Computed values

[GGA-PBE] YV8Sb5 (space group Pmmn): magnetic moment per atom = 0.0 μB/atom
[GGA-PBEsol] L10 platinum manganese: magnetic moment per atom = 0.0 μB/atom
[rSCAN] Co3MnNb2 (space group No. 194): magnetic moment per atom = 0.4 μB/atom
[PW91] ZnMoCs2F6 (space group No. 225): magnetic moment per atom = 0.2 μB/atom
[GGA-PBE] Mn3Se2 (space group No. 99): magnetic moment per atom = 1.8 μB/atom
[r²SCAN] V7SrO12 (space group No. 148): magnetic moment per atom = 0.7 μB/atom
[HSE] CrCoBr4 (space group Cmmm), at 6 GPa: magnetic moment per atom = 0.2 μB/atom
[LDA (VWN)] Ga4Eu (space group No. 139), under biaxial strain of +3% in the (001) plane: magnetic moment per atom = 1.4 μB/atom; vs measured: unstrained Ga4Eu (BaAl4-type tetragonal, I4/mmm): saturation moment per atom = 1.4 μB (single crystal, in a saturating field, 2 K, isothermal magnetisation)